With DFT-r2SCAN, we obtain for TiSe in P6_3/mmc a volume per atom of 17.2 A^3/atom. Measurements on TiSe (P63/mmc) find a volume of 17.06 Å³/atom (diffraction).
Calculations on Mg3Au2Ag in P4/mmm (lattice parameters set to Mg3Ir2Ag values) with DFT-r2SCAN yield a c-axis resistivity scaling figure of merit (ρ0λ) of 10.54 10⁻¹⁶ Ω m².
Calculations on Ga3Al4N7 in R3m with DFT-HSE06 yield a calculated direct gap Eg,dir of 3.958 eV.
With revPBE0, we obtain for Ga2AlNP2 in Imm2 ((001) biaxial strain, ε∥ = -3%, ε⊥ = 0) a calculated direct gap Eg,dir of 1.763 eV.